Computed values

formula  space group  system  measured  method  remark  result
Sc5Sb2Te  Pnma  -  -  r2SCAN+rVV10  -  elongation of the equilibrium shape 1.08; flatness of the equilibrium shape 1.06; share of the equilibrium shape on its main form of face 34 %; mean surface energy of the equilibrium shape 1.144 J/m²; formation energy of a 5 nm particle -0.810 eV per atom; sphericity of the equilibrium shape 0.95
La3YO  Pm-3m  (111) surface  -  r2SCAN+rVV10  -  surface energy 1.07 J/m2
Sr4Cu2O7  No. 12  -  -  r2SCAN  -  volume 13.8 Å³/atom
Nb6GaSn  No. 200  (1 1 1) surface  -  r2SCAN  -  work function 3.83 eV
Ba2NdTaO6  No. 225  -  -  r2SCAN  -  energy of formation -3.36 eV/atom
La4Co2Sn5  No. 38  -  -  r2SCAN  with most of the surface rearranged  mean surface energy of the equilibrium shape 0.764 J/m²; share of the equilibrium shape on its main form of face 44 %; flatness of the equilibrium shape 1.06; elongation of the equilibrium shape 1.08; sphericity of the equilibrium shape 0.95; formation energy of a 5 nm particle -0.373 eV per atom
niobium subcarbide (Nb2C)  No. 62  (2 1 1) surface  -  the study of adsorption in HSE06 (starting from r2SCAN's structures)  -  adsorption energy of H by HSE06 -1.486 eV
Cd2AuInSe2S2  No. 8  -  -  r2SCAN+rVV10  -  bulk modulus 44 GPa
RbSnF3  R-3  -  -  vdW-DF-cx  -  net moment 0.00 μB/atom
HgGaSbTe  No. 160  -  -  r2SCAN+rVV10  -  energy of the cheapest swap of two unlike atoms 0.12 eV
C40 niobium disilicide  No. 180  -  shear modulus 153.2 GPa (single crystal, resonant ultrasound spectroscopy), Young's modulus 362.8 GPa  r2SCAN  -  shear modulus 152 GPa; Young's modulus 357 GPa
rock-salt holmium phosphide  -  -  -  r2SCAN+rVV10  -  energy of formation -1.89 eV/atom
Tl6PbI8  No. 148  -  -  r2SCAN+rVV10  -  density 6.49 g/cm³; energy above competing phases 28 meV/atom; cohesive energy 2.60 eV/atom
AlRuO4  No. 14  Be_i defect  -  r2SCAN  -  volume that one added Be atom takes up 4.3 Å³; change of the cell's net moment with one Be atom added 0.00 μB
Sc23InAl40O96  No. 21  -  -  r2SCAN  -  density 3.93 g/cm³; energy above competing phases 28 meV/atom; cohesive energy 6.65 eV/atom
beta-silicon nitride  -  Zn_i defect  -  the study of a defect (r2SCAN, against HSE06's band edges)  -  defect's formation energy in mid-gap, under the growth that favours it 4.07 eV; interstitial's formation energy in mid-gap, from its element 4.07 eV
ZrOsH3  Cmcm  -  -  r2SCAN+rVV10  -  density 10.62 g/cm³; energy above competing phases 43 meV/atom; cohesive energy 4.71 eV/atom; states at Fermi level 0.19 per eV per atom
NiGe2Te2O12  No. 2  -  -  r2SCAN+U  the magnetic order is undecided  largest atomic moment 1.21 μB; magnetisation 0.00 T; lead of parallel spins over the best other order 0.5 meV per magnetic atom
BaZn2Si2O7  No. 63  (1 1 0) surface  -  band alignment (HSE06, as a correction to r2SCAN)  about 1.3 eV less on a face of like energy  barrier for holes from InP by HSE06 2.37 eV
ZrAs4O12  No. 60  -  -  HSE06  -  computed least direct gap 5.09 eV
calcium metagermanate wollastonite  No. 2  -  volume 14.31 Å³/atom (diffraction)  r2SCAN  -  volume 14.5 Å³/atom
γ-GaSe  R3m  -  -  HSE06  -  band gap of a free layer in HSE06 2.93 eV
AcVO4  No. 141  -  -  r2SCAN+U  -  energy of formation -3.22 eV/atom
ZrTaN3  No. 62  Mo_Ta defect  -  the study of a defect (r2SCAN, against HSE06's band edges)  -  defect's formation energy in mid-gap, under the growth that favours it 0.41 eV; defect's formation energy in mid-gap on its cheapest site, under the growth that favours it 0.41 eV